Calculated properties

At the GGA-PBE level, LiRuIn2 [Fm-3m, No. 225] (+4.5% (110) biaxial strain) shows an atomic volume of 18.7 A^3/atom. When unstrained LiRuIn2 (Fm-3m) is measured, the volume is 16.69 Å³/atom (diffraction).

According to MACE-MPA-0 (machine-learned potential), W3Ni [Pm-3m, No. 221] has a bulk modulus B of 286 GPa.

At the GGA-PBEsol level, ordered Ga0.5Al0.5P [Cm, No. 8] (+0.8% (001) biaxial strain) shows a longest Ga–neighbour distance in the first coordination sphere of 2.370 Å and an out-of-plane strain ε_⊥ for the (001) orientation of -0.628 %.

According to GGA-PBEsol, aluminum antimonide (AlSb) (+3% (111) biaxial strain) has a m_e* of 0.16 m_0. Measurements on unstrained AlSb (zincblende, F-43m) find an electron mass of 0.39 m_e (X minimum).

At the r2SCAN meta-GGA level, a sheet of GeBi2STe3 (remark: doubtful) shows an ionization potential of 5.41 eV.

According to rev-vdW-DF2, WReS4 [P21/m] (at 1 GPa) has an electronic DOS in a window of about ±0.4 eV centered on the Fermi energy of 0.328 states/eV per atom.

At the DFT-LDA level, Sr2HfRuO6 [P4/mbm, No. 127] (+2% (001) biaxial strain) shows an electronic DOS in a window of about ±0.4 eV centered on the Fermi energy of 0.410 states/eV per atom, a strain energy per atom of 10.70 meV atom⁻¹ and a half-trace of the in-plane stress tensor (compression negative) of 6.931 GPa.

According to PBE+rVV10L, TaMoIn6 [P4/mmm] has a largest atomic spin magnetic moment of 1.018 μB.

According to GGA-PBE, SrPbZr2O6 [Pmm2, No. 25] (remark: without LO-TO splitting) has a highest-frequency Γ mode without LO–TO splitting of 709 cm^-1.

According to GGA-PBEsol, MnFePtCo5 [Pmmm, No. 47] has an electronic DOS in a window of about ±0.2 eV centered on the Fermi energy of 1.250 states/eV per atom, a spin polarisation near the Fermi level of -40.87 % and a largest atomic spin magnetic moment of 3.022 μB.

According to GGA-PBEsol, wurtzite cadmium telluride [P6_3mc, No. 186] (-3% (0001) biaxial strain) has a m_e* of 0.06 m_0. In experiments on unstrained CdTe (F-43m), the electron mass is 0.11 m_e (density-of-states).

At the GGA-PBE level, a sheet of cobalt phosphorus trisulfide (CoPS3) shows a largest atomic spin magnetic moment of 0.147 μB.

At the PET-OMat-S (machine-learned potential) level, MnPtNi [P3m1, No. 156] (remark: not the ground state) shows a formation enthalpy of -0.08 eV per atom.

At the MACE-MPA-0 (machine-learned potential) level, Ba2RuNbO6 [P4/mmm, No. 123] shows a bulk modulus B of 155 GPa.

At the MACE-MPA-0 (machine-learned potential) level, Cu4PdNiSn2 [Pmm2, No. 25] shows a lowest optical-branch frequency at the BZ center (negative for an imaginary mode) of 78.71 cm^-1.

According to GGA-PBE, Na2PdC2 [P-3m1] (+1% biaxial strain in the (0001) plane) has a m_e* of 0.23 m_0.

At the HSE03 level, GaB3SbN3 [R3m, No. 160] shows a computed band gap of 3.76 eV.

According to PET-OMAD-S (machine-learned potential), Hf3Ge3N8 [R3, No. 146] has an elastic stiffness constant C11 of 193.7 GPa, an elastic stiffness constant C12 of 105.8 GPa, an elastic stiffness constant C13 of 121.9 GPa, an elastic stiffness constant C33 of 277.4 GPa and an elastic stiffness constant C44 of 39.79 GPa.

According to CHGNet 0.3.0 (machine-learned potential), hafnium mononitride (HfN) [Fm-3m, No. 225] (constrained to the TiN lattice) has a VRH shear modulus G of 121.9 GPa, an E_VRH of 345.6 GPa, an elastic stiffness constant C11 of 1159 GPa, an elastic stiffness constant C12 of 462.8 GPa, an elastic stiffness constant C44 of 49.23 GPa and a polycrystalline Poisson's ratio ν (Hill average) of 0.417. Measurements on unstrained HfN (NaCl type, Fm-3m) find a Young's modulus of 464 GPa. Measurements on unstrained HfN (cubic, Fm-3m) find a Poisson's ratio of 0.25. Measurements on unstrained HfN (rock salt, Fm-3m) find a shear modulus of 174 GPa.

According to GGA-PBEsol, GeWO5 [Amm2, No. 38] has a formation enthalpy of -1.77 eV per atom.

According to GFN1-xTB (tight binding), GeSi2N4 [Pm, No. 6] (-3% strain applied along the [001] axis) has a computed band gap of 3.98 eV.

At the PET-MAD-S 1.6 (machine-learned potential) level, La2CdSnO6 [P2_1/c, No. 14] (+3.6% shear deformation between [100] and [010]) shows a strain energy per atom of 3.147 meV atom⁻¹ and a shearing stress (τ) of 1.965 GPa.

According to DFT-LDA, B2NP [R3m, No. 160] has a unit-cell parameter a of 2.876 Å, a lattice parameter c of 14.34 Å, a ρ_calc of 3.231 g/cc, a ⟨d_NN⟩ of 1.673 Å, a shortest center-to-vertex distance in the B coordination polyhedron of 1.564 Å and a longest B–neighbour distance in the first coordination sphere of 1.950 Å.

At the DFT-LDA level, α-MnTe [P63/mmc] shows an average electron speed at the Fermi level of 2.325 10⁵ m/s and a largest atomic spin magnetic moment of 2.619 μB. In experiments on it, the ordered moment is 4.8 μB (hexagonal NiAs type, for Mn, neutron diffraction).